DFT results

## α-SnSe
LDA results
mean atomic volume: 25.6 Å³/atom
experiment: SnSe (Fm-3m): volume 27.27 Å³/atom (diffraction)

## CsLaTi2Te6 in P-6m2, no. 187
SevenNet-l3i5 (machine-learned potential) results
mean atomic volume: 30.7 Å³/atom

## MnI2 in C2/m, no. 12, +1.2% uniaxial deformation along [010]
LDA results
mean atomic volume: 31.0 Å³/atom

## BiSb3Se2Te4 in Imm2, no. 44, external pressure of 1 GPa
r2SCAN results
mean atomic volume: 29.9 Å³/atom

## Hf3N2O3 in Cmcm, no. 63, external pressure of 4 GPa
PET-OMat-S (machine-learned potential) results
mean atomic volume: 13.8 Å³/atom

## TlAlTe2 in I4/mcm, no. 140
LDA results
mean atomic volume: 28.5 Å³/atom

## LiO in P-62m, no. 189
PBEsol results
mean atomic volume: 8.1 Å³/atom
experiment: LiO (P63/mmc): volume 8.37 Å³/atom (diffraction)

## In6PAs3Sb2 in Pmm2
LDA results
mean atomic volume: 29.0 Å³/atom

## Li2S in Pn-3m, no. 224
PET-OMAD-S (machine-learned potential) results
mean atomic volume: 23.2 Å³/atom
experiment: Li2S (Fm-3m): volume 15.62 Å³/atom (diffraction)

## SrCaTi2O6 in I-42m, no. 121, -4.5% equibiaxial strain in (001)
PBEsol results
mean atomic volume: 10.8 Å³/atom

## Ti2NbN3 in I4/mmm, no. 139
r2SCAN results
mean atomic volume: 10.0 Å³/atom

## Ni4GeSi in P-6m2, no. 187
r2SCAN results
mean atomic volume: 11.1 Å³/atom

## BaPbZr2O6 in P4/mmm, no. 123
r2SCAN results
mean atomic volume: 14.6 Å³/atom

## BeNi in Pm-3m, no. 221, -1.6% equibiaxial strain in (001)
PET-MAD-S 1.6 (machine-learned potential) results
mean atomic volume: 8.5 Å³/atom

## SiGeO4 in Cmmm, no. 65
SCAN results
mean atomic volume: 8.6 Å³/atom

## Li6CS in P-6m2, no. 187, +1.5% equibiaxial strain in (0001)
PBE results
mean atomic volume: 12.8 Å³/atom